Simulation summary

CuAsS (space group Pmn21) / BEEF-vdW / ΔE_f -0.08 eV/atom [expt.: CuAsS (Pnma): formation enthalpy -64.3 kJ/mol (at 298 K, by electromotive force measurements)]
La3Pt6Cu2Au (space group C2/m) / r2SCAN meta-GGA / ΔE_f -0.68 eV/atom
TiHf2B6 (space group P6/mmm) / HSE06 hybrid DFT (remark: doubtful: it includes the strain energy of another functional's geometry) / ΔE_f -1.11 eV/atom
Al4TeSeS2 (space group R3m) / PET-MAD-S 1.6+D3(BJ) (machine-learned potential) / ΔE_f -0.79 eV/atom
Al7P5Sb2 (space group R3m) / PBEsol+D3(BJ) (remark: doubtful: it includes the strain energy of another functional's geometry) / ΔE_f -0.30 eV/atom
InGaSbP (space group P4/nmm) / DFT-LDA (remark: doubtful: it includes the strain energy of another functional's geometry) / ΔE_f 0.07 eV/atom
Sr2LaNbO6 (space group R-3) / DFT-LDA (remark: doubtful: it includes the strain energy of another functional's geometry) / ΔE_f -3.35 eV/atom
CGe2Si2 (space group Imm2) / DFT (PBEsol) / ΔE_f 0.36 eV/atom
Zr2Ti3MoC6 (space group P4/mmm) / PET-MAD-S 1.6 (machine-learned potential) / ΔE_f -0.81 eV/atom
Pt4Al3GaGe4 (space group P-43m) / DFT (PBEsol) / ΔE_f -0.62 eV/atom
BaSr3Mg2P4 (space group Cm) / PET-OMAD-S (machine-learned potential) / ΔE_f -1.03 eV/atom
Ta2NbS6 (space group Cm) / r²SCAN+D3(BJ)-ATM+SOC / ΔE_f -1.28 eV/atom